MgBeGe2P4 (space group I-4) | HSE06 hybrid DFT | volume 20 Å3/atom
IrMn (space group P4/mmm), +0.5% isotropic strain within the (001) plane | HSE06 hybrid DFT | total magnetic moment per atom 0.0 Bohr magnetons per atom
Ba2SnTe3 (space group C2/c), at 1.5 GPa | DFT-LDA | volume 36 Å3/atom
Mo2TaNbAs6 (space group Cm), at 3 GPa | PET-MAD-S 1.6 (machine-learned potential) | volume 18 Å3/atom
TaTi2 (space group Fd-3m) | r2SCAN meta-GGA | compression modulus 139 GPa
Mg3Pb4S3Se4 (space group R3m) | SevenNet-0 (machine-learned potential) | enthalpy of formation -0.8 eV/atom
C8H6I4 (space group P-1) | r2SCAN+D4 | calculated smallest direct gap 2.793 eV
Sc2BiS (space group R-3m) | DFT-LDA | enthalpy of formation -1.4 eV/atom
TaCo (space group Pm-3m) | DFT (PBEsol) (remark: not the ground state) | total magnetic moment per atom 0.8 Bohr magnetons per atom
Cs2Mg2Zn6As3P3 (space group Fmm2), Fmm2 order with 57% unlike pairs | HSE06 hybrid DFT | calculated density 4.537 g/cm^3 | average distance from each atom to its closest neighbor 2.651 Å | lattice parameter a 8.316 Å | b lattice parameter 8.500 Å | lattice constant c 21.21 Å
Mg3Hg4Se7 (space group R3m) | HSE06 hybrid DFT | calculated smallest direct gap 0.514 eV | mh* (harmonic average over directions) 0.173 m₀
CsNa2AsSe4 (space group I-42m) | r2SCAN meta-GGA (remark: without LO-TO splitting) | ω_max(Γ) 290 cm^-1
YCo5 (space group P6/mmm), uniaxially strained by -2% along [11-20] | DFT (PBEsol) | volume 13 Å3/atom; vs expt.: unstrained YCo5 (P6/mmm): volume = 13.88 Å³/atom (diffraction)
Sb5GaP5As (space group Pmm2), in the In5GaP5As lattice | DFT-LDA | mean density of states in a window of roughly ±0.4 eV centred on EF 0.475 states/eV per atom
BaPtZn3 (space group Pm-3m) | MACE-MPA-0 (machine-learned potential) | enthalpy of formation -0.4 eV/atom
Co3RhAl4 (space group Im-3m) | MACE-MPA-0 (machine-learned potential) | lowest zone-center optical phonon frequency (negative if imaginary) 161.6 cm^-1
Pb4GeS4Se (space group R3m) | DFT (PBEsol) (remark: doubtful: the gap is so narrow that the bands may be crossed or inverted) | calculated E_gap 0.1 eV
PbGe8Si3 (space group P3m1) | MACE-MPA-0 (machine-learned potential) | compression modulus 68 GPa
Ca4Rh2Au2CN (space group I4/mmm) | MACE-MPA-0 (machine-learned potential) | volume 20 Å3/atom
GaAl3As2P2 (space group Pm) | GFN1-xTB (tight binding) | volume 22 Å3/atom
Ca2USb2O10 (space group C2/m) | SevenNet-0 (machine-learned potential) (remark: without LO-TO splitting) | ω_max(Γ) 913 cm^-1
Eu2Pd2Ag (space group C2/c) | MACE-MPA-0 (machine-learned potential) | enthalpy of formation -0.6 eV/atom
Fe3Mn2 (space group I4/mmm) | MN15-L | mean density of states in a window of roughly ±0.2 eV centred on EF 0.987 states/eV per atom | electron spin polarization in an energy window around EF -49.14 % | maximum site-projected spin moment 3.340 Bohr magnetons
U4Ir4TlIn (space group P4/m), +0.75% isotropic strain within the (001) plane | CHGNet 0.3.0 (machine-learned potential) | volume 21 Å3/atom